formula, symmetry, system, theory, remark, result, expt.
NiSn, Pm-3m, -, WC, -, electronic density of states near the Fermi level (within about 0.2 eV) 0.558 states/eV per atom; average electron speed at the Fermi level 6.009 10⁵ m/s, -
Sn2Pt2S4Te3Se, -, "freestanding sheet, +1.5% uniaxial strain along a shortest lattice vector", DFT-PBEsol, doubtful, E_vac − EF 4.73 eV, -
BaMgC2O6, R-3c, -, DFT-PBE, -, cell volume per atom 12.7 Å³/atom, BaMgC2O6 (R32): volume = 12.21 Å³/atom (diffraction)
SrAl2PbO6, P4/mmm, -, MACE-MPA-0 (machine-learned potential), -, cell volume per atom 11.3 Å³/atom, -